With r²SCAN+rVV10, against HSE06's band edges, we obtain for Fe on In's site in ZnIn4P4S (R3m) an energy of the defect's acceptor level (E_VBM = 0) of 0.59 eV and an ionization energy of the deepest defect level, measured from the nearer band edge of 0.59 eV. With r²SCAN+rVV10, we obtain for the (10-11) surface of Ir3AsSe7 (R3) an E_surf of 1.13 J m⁻². Calculations on La7Ga16TaO36 (P1) with r²SCAN yield a calculated E_gap of 1.59 eV. Calculations on Ba1 O32 Sr23 Zr4 (Cmmm) with r²SCAN0 yield a mass density of 4.84 g/cc and an E_hull (compound itself excluded from the hull) of 30 meV/atom. With r²SCAN, we obtain for Cu2 Pt3 Sr1 (P6/mmm) a proportion of the equilibrium crystal habit covered by {0001} faces of 4.4 %. Calculations on NaYI4 (P2/c) with an estimate of Ce³⁺'s light (r²SCAN+U ΔSCF and a learned potential's force constants, scaled to measurement) yield an estimated E_em (Ce³⁺, 5d→4f) of 3.02 eV. Calculations on Ra3Sb2O8 (R-3m) with r²SCAN yield an E_ST(h⁺) of 0.987 eV and a STH level depth of 2.66 eV. With r²SCAN, we obtain for the Cu1 Ir1 La1(013) surface (Imma) a work function of 2.86 eV. Calculations on ZrCu2P2 (P-3m1) with GGA-PBEsol yield an area-weighted mean surface energy from the Wulff construction of 0.839 J m⁻², a percentage area of the main crystallographic form in the equilibrium habit of 81 %, a flatness of the equilibrium crystal habit of 1.15, an elongation of the crystal's equilibrium form of 1, a sphericity of the equilibrium crystal shape of 0.84 and an E_form (5 nm NP) of -0.620 eV atom⁻¹. Calculations on the A15 Nb3Sb(111) surface with GGA-PBEsol yield an E_surf of 2.32 J m⁻². With r²SCAN, we obtain for Ca3 Fe3 N5 (P1) a largest atom-resolved magnetic moment of 2.98 μB and a magnetisation μ_0M of 0.00 T. With r²SCAN, we obtain for Cd1 S2 Zn1 (P-4m2) a mass density of 4.50 g/cc, an E_hull (compound itself excluded from the hull) of 20 meV/atom and a crystal binding energy relative to isolated atoms of 2.99 eV atom⁻¹.